Calculated properties

Calculations on BrCoF (P2_1/m, monoclinic) with r2SCAN+rVV10 yield a mean atomic volume of 18.5 Å^3/atom.

Calculations on K2SSe (P6_3mc, hexagonal) with r2SCAN+D3(BJ) yield a hole effective mass mh* harmonically averaged over directions of 1.017 m₀, a highest Gamma-point phonon wavenumber of the calculated cell of 361.1 1/cm and an energy of mixing ΔE_mix (reference states: KS and KSe, both in space group P63/mmc) of 8.728 meV atom⁻¹.

With HSE, we obtain for Ti2RhPtGa2 (P-6m2) a mean atomic volume of 14.8 Å^3/atom.

With r²SCAN, we obtain for Nb2AsP (R3m) (on the lattice of Hf2AsP) a N(E) within ~0.2 eV of EF of 0.867 states/eV per atom, an average vF of 4.128 10⁵ m/s, a Drude plasma energy ħω_p averaged over directions of 5.039 eV, a basal-plane Drude plasma energy ħω_p of 4.679 eV, a directionally averaged resistivity–mean free path product of 9.376 10⁻¹⁶ Ω m² and a resistivity–mean free path product in the basal plane of 11.03 10⁻¹⁶ Ω m².

With PET-OMat-S (machine-learned potential), we obtain for Ag2Au3Zn (P4/mmm) a mean atomic volume of 17.3 Å^3/atom.

Calculations on TiGaN2 (titanium gallium nitride) (R3m, rhombohedral) with PET-OMat-S (machine-learned potential) yield a shear modulus (VRH average) of 77.61 GPa, a Young's modulus (Voigt–Reuss–Hill average) of 203.3 GPa, an elastic constant C11 of 308.0 GPa, an elastic constant C12 of 117.8 GPa, an elastic constant C13 of 105.5 GPa and an elastic constant C33 of 327.6 GPa.

Calculations on the Ni-Mg-Ga compound NiMgGa (Amm2, orthorhombic) with GGA-PBEsol yield an E_form of -0.25 eV per atom.

Calculations on ScIn3GaN5 (R3m) with BLYP yield a mean atomic volume of 15.7 Å^3/atom.

With GGA-PBEsol, we obtain for SrMgO2 (strontium magnesium oxide) (P4/nmm, tetragonal) (remark: without LO-TO splitting) a top zone-centre optical mode of 621 1/cm.

With GGA-PBEsol, we obtain for YbNi4Zn (F-43m) a bulk modulus K of 152 GPa.

With HSE, we obtain for PbCdSnTe3 (lead cadmium tin telluride) (Imm2, orthorhombic) a N(E) within ~0.2 eV of EF of 0.067 states/eV per atom.

With HSE, we obtain for ZrSi7 (zirconium silicide) (Fm-3m, cubic) a calculated energy gap of 0.00 eV.

Calculations on NbRhGe (F-43m) with DFT-LDA yield an E_form of -0.60 eV per atom.

With GFN1-xTB (tight binding), we obtain for GeSi5 (Imm2, orthorhombic) (+1% strain applied along the [001] axis) a mean atomic volume of 22.5 Å^3/atom.

With GGA-PBEsol, we obtain for CuAlSeS (Cm) a longitudinal sound velocity vl (polycrystalline) of 5.031 km s⁻¹, a speed of sound (shear waves, polycrystal) of 2.353 km s⁻¹ and a Debye temperature ΘD from the average sound velocity of 291.5 K.

Calculations on the Zr-Ti-Zn compound Zr4TiZn (P4/mmm, tetragonal) with PET-OMat-S (machine-learned potential) yield an elastic constant C44 of 49.44 GPa, a Poisson's ratio νH in the Hill approximation of 0.344, a longitudinal sound velocity vl (polycrystalline) of 4.527 km s⁻¹, a speed of sound (shear waves, polycrystal) of 2.208 km s⁻¹ and a Debye temperature ΘD from the average sound velocity of 268.5 K.

Calculations on CaMn2P2 (calcium manganese phosphide) (P-3m1, trigonal) (+1.5% strain applied along the [0001] axis) with HSE (remark: doubtful) yield a strain energy Es of 1.352 meV atom⁻¹ and a σ (uniaxial, tension positive) of 1.396 GPa.

With HISS, we obtain for AsB2P (I-42d, tetragonal) (-3% strain applied along the [110] axis) a calculated minimum direct band gap of 2.077 eV.

With r²SCAN, we obtain for GeSi2 (P3m1, trigonal) (-1.2% strain applied along the [0001] axis) a mean transverse strain ε_trans of 0.194 %.

Calculations on KSrRhH6 (potassium strontium rhodium hydride) (F-43m, cubic) (biaxially strained by +1% in the (110) plane) with r2SCAN+D3(BJ)-ATM yield a softest optical mode frequency at q = 0 (negative if unstable) of 119.8 1/cm, a relative permittivity εr (electronic contribution, averaged over directions) of 3.402 and a direction-averaged n(0) of 1.845.

Calculations on the Zr-Ti-Pd compound ZrTi2Pd (P4/mmm, tetragonal) with MS-B86bl yield a calculated energy gap of 0.00 eV.

Calculations on Co2AlGe2 (P-3m1) (on the lattice of Co2AlSi2) with DFT-LDA yield a N(E) within ~0.2 eV of EF of 0.306 states/eV per atom.

Calculations on TlCoCl3 (thallium cobalt chloride) (P6_3/mmc, hexagonal) (-2.4% equibiaxial strain in (10-10), other strain components zero) with GGA-PBEsol yield a mean NN distance of 2.549 Å, a distance from cobalt to the closest atom in its first coordination shell of 2.354 Å and a largest Co–ligand distance in the first coordination shell of 2.373 Å.

With r²SCAN, we obtain for TaNbGe (tantalum niobium germanide) (Fmmm, orthorhombic) (+1% strain applied along the [001] axis) a N(E) within ~0.2 eV of EF of 0.625 states/eV per atom, a strain energy Es of 1.377 meV atom⁻¹ and a σ (uniaxial, tension positive) of 2.558 GPa.

Calculations on the Pt-Cu-In compound Pt2CuIn (Pmmm, orthorhombic) with PET-OMat-S (machine-learned potential) yield a softest optical mode frequency at q = 0 (negative if unstable) of 78.95 1/cm.

Calculations on the Zr-Rh-Au compound ZrRh2Au (P4/mmm, tetragonal) (fixed ZrRh2Cu cell) with rev-vdW-DF2 (remark: without LO-TO splitting) yield a top zone-centre optical mode of 238 1/cm.

With HSE, we obtain for cubic NbO6Pb2Sc a mean atomic volume of 13.4 Å^3/atom.

Calculations on VNiSi (vanadium nickel silicide) (C2/m, monoclinic) (fixed TaNiSi cell) with GGA-PBEsol yield an electron-phonon coupling constant λ of 0.479 and an electronic mean free path at T = 300 K of 2.600 nm.

Calculations on the Sc-Pd-Sn compound ScPdSn (F-43m, cubic) with rev-vdW-DF2 yield a softest optical mode frequency at q = 0 (negative if unstable) of 149.4 1/cm.

Calculations on NiAs-type AlAs (P63/mmc) with WC yield a N(E) within ~0.2 eV of EF of 0.190 states/eV per atom and an average vF of 6.991 10⁵ m/s.

Calculations on the Nb-Sn-Ir compound Nb6SnIr (Pm-3, cubic) with PET-OMAD-S (machine-learned potential) yield a mean atomic volume of 17.4 Å^3/atom.

Calculations on BaZrO3 (barium zirconium oxide) (R-3, rhombohedral) with HSE yield a calculated minimum direct band gap of 6.051 eV. Experiment gives BaZrO3 (cubic perovskite, Pm-3m) a smallest direct gap of 4.86 eV (UV-visible transmittance).